Calculated properties

crystal, space group, measured, functional, atomic volume [Å3/atom]
ScSeBr, Pmmn, -, rev-vdW-DF2, 26.6
CsBr2F, P4/mmm, -, HSE06+D3, 32.1
monoclinic AlNbO4, -, -, DFT (r2SCAN), 11.8
Zr5Co4Ni, P4/mmm, -, DFT (r2SCAN), 16.5
Mo2CuP, C2/m, -, DFT (r2SCAN), 13.4
Pb24O23S, Amm2, -, HSE06+D3, 19.6
LaZr4N5, I4/m, -, DFT (r2SCAN), 13.2
PtCu2Zn, P4/mmm, -, DFT (r2SCAN), 12.9
Y4BS3, R-3m, -, r2SCAN+rVV10, 20.7
AgHg2InTe4, I-42m, -, HSE06+D3, 32.9
LuCo2, P6_3/mmc, LuCo2 (Fd-3m): volume = 15.06 Å³/atom (diffraction), DFT (r2SCAN), 14.8
Bi6OsO12, R-3, -, DFT (r2SCAN), 15.2
MgBeSi2P4, C2, -, r2SCAN+rVV10, 18.6
Ta3NbC4, P-6m2, -, DFT (r2SCAN), 11.1
CaWO4, C2/c, "CaWO4 (I41/a): volume = 13.04 Å³/atom (298 K, diffraction)", DFT (r2SCAN), 12.7
half-Heusler ThNiSn, -, volume = 23.31 Å³/atom (diffraction), DFT (r2SCAN), 23.5